With MS2, we obtain for trigonal TiMoC (space group P3m1, no. 156) (remark: doubtful: it includes the strain energy of another functional's geometry) a formation energy per atom of -0.44 eV atom⁻¹. With DFT (PBEsol), we obtain for trigonal TaWMo₃P₅ (space group P3m1, no. 156) (-0.8% equibiaxial strain in (10-10)) an electronic DOS in a window of about ±0.2 eV centered on the Fermi energy of 0.396 states/eV per atom, an energy difference ΔE with respect to the unstrained lattice of 2.951 meV/atom and a half-trace of the in-plane stress tensor (compression negative) of -3.905 GPa. Calculations on GaAl6NAs6 (space group Cm) with rSCAN (remark: doubtful: it includes the strain energy of another functional's geometry) yield a formation energy per atom of -0.62 eV atom⁻¹. With DFT (PBE), we obtain for rhombohedral Co₂CuAl₂ (space group R-3m, no. 166) (-1.2% equibiaxial strain in (0001)) (remark: doubtful) a net magnetization of 0.50 Bohr magnetons per atom. Calculations on tetragonal In₂BiF (space group P4/nmm, no. 129) with DFT (r2SCAN) (remark: doubtful: it includes the strain energy of another functional's geometry) yield a formation energy per atom of -0.87 eV atom⁻¹. Calculations on hexagonal CsVBr₃ (space group P6₃/mmc, no. 194) with HSE06+D3(BJ) (remark: not the ground state) yield a largest local magnetic moment (spin contribution) of 2.553 Bohr magnetons. Measurements on CsVBr3 (P63/mmc) find an ordered moment of 1.87 μB (for V, neutron diffraction). Calculations on tetragonal FeCo₄ (space group I4/mmm, no. 139) (uniaxial [100] strain of +2%, laterally clamped) with MEAM (force field) yield an energy difference ΔE with respect to the unstrained lattice of 4.403 meV/atom and a σ (uniaxial, tension positive) of 5.933 GPa. With hybrid DFT (HSE06), we obtain for an ultrathin sheet of CrSBr (+2.4% in-plane uniaxial strain perpendicular to the shortest lattice vector) a calculated bandgap of 1.64 eV. With DFT (PBEsol), we obtain for Fe3NiSi (space group P213) (+3.6% biaxial strain in the (001) plane, other dimensions held) (remark: doubtful) an energy difference ΔE with respect to the unstrained lattice of 36.15 meV/atom. Calculations on orthorhombic PdPtTe₂ (space group Pmmm, no. 47) (uniaxially strained by +1.5% along [001]) with WC yield an electronic DOS in a window of about ±0.2 eV centered on the Fermi energy of 0.229 states/eV per atom and a Fermi-surface average of v_F of 4.629 10⁵ m/s. Calculations on a sheet of PbTiCl3I3 (-1.6% biaxial strain in its plane) with PW91 (remark: doubtful) yield an ionization potential of 6.00 eV. Calculations on tetragonal MgCdSn₂O₄ (space group P4mm, no. 99) with DFT (LDA) (remark: doubtful: it includes the strain energy of another functional's geometry) yield a formation energy per atom of -1.49 eV atom⁻¹. With DFT (PBE), we obtain for half-Heusler YPdBi (space group F-43m) (+3% uniaxial strain along [110], other dimensions held) an average nearest-neighbor distance of 2.918 angstrom, a shortest center-to-vertex distance in the Bi coordination polyhedron of 2.918 angstrom and a longest Bi bond length in the first coordination shell of 2.961 angstrom. With DFT (PBEsol), we obtain for delafossite CuScO₂ (space group R-3m, no. 166) a formation energy per atom of -2.40 eV atom⁻¹. Calculations on monoclinic Er₂Mn₃Sb₃O₁₄ (space group C2/m, no. 12) with PBE+U yield a cell volume per atom of 12.3 Å³/atom. With DFT (PBEsol), we obtain for RbBe2BO3F2 (space group R32) a lowest zone-center optical phonon frequency (negative if imaginary) of 72.92 cm-1, an average high-frequency dielectric constant of 2.250, a static refractive index n(0) averaged over directions of 1.500 and a linear birefringence (e-ray index minus o-ray index) of -0.081. Experimentally, it has a size of the birefringence of 0.08 (single crystal, at 200 nm). Calculations on trigonal Ga₃P₂As (space group P3m1, no. 156) (pressurized to 6 GPa) with DFT (PBEsol) yield an a-axis lattice constant of 3.812 angstrom, a c of 9.339 angstrom, a ρ of 4.888 g/cc, an average nearest-neighbor distance of 2.318 angstrom, a shortest center-to-vertex distance in the Ga coordination polyhedron of 2.302 angstrom and a longest Ga bond length in the first coordination shell of 2.390 angstrom. Calculations on orthorhombic Ta₂W₂GeSi₇ (space group Imm2, no. 44) with r²SCAN+rVV10 (remark: doubtful: it includes the strain energy of another functional's geometry) yield a formation energy per atom of -0.31 eV atom⁻¹. With SevenNet-0 (machine-learned potential), we obtain for Na2FeVO4 (space group C2/m) a cell volume per atom of 11.0 Å³/atom. With DFT (PBEsol), we obtain for monoclinic ordered SnS₁.₂₅Se₀.₇₅ (space group Cm, no. 8) (-0.5% equibiaxial strain in (001)) a cell volume per atom of 24.2 Å³/atom. With PET-OMat-S (machine-learned potential), we obtain for cubic Li₃In (space group Fm-3m, no. 225) (fixed Li₃Hg cell) a lowest zone-center optical phonon frequency (negative if imaginary) of 211.0 cm-1. Calculations on hexagonal Zr₃Ge₃N₈ (space group P-6, no. 174) with PET-OMAD-S+D3(BJ) (machine-learned potential) yield a lowest zone-center optical phonon frequency (negative if imaginary) of -161.1 cm-1. Calculations on orthorhombic IrMoO₅ (space group Amm2, no. 38) with DFT (PBE) yield a cell volume per atom of 13.3 Å³/atom. Calculations on rhombohedral Cd₄SSeTe₂ (space group R3m, no. 160) (+1.5% equibiaxial strain in (0001)) with DFT (PBE) yield an a-axis lattice constant of 4.554 angstrom, a c of 43.47 angstrom, a ρ of 5.205 g/cc, an average nearest-neighbor distance of 2.713 angstrom, a shortest center-to-vertex distance in the Te coordination polyhedron of 2.828 angstrom and a longest Te bond length in the first coordination shell of 2.862 angstrom.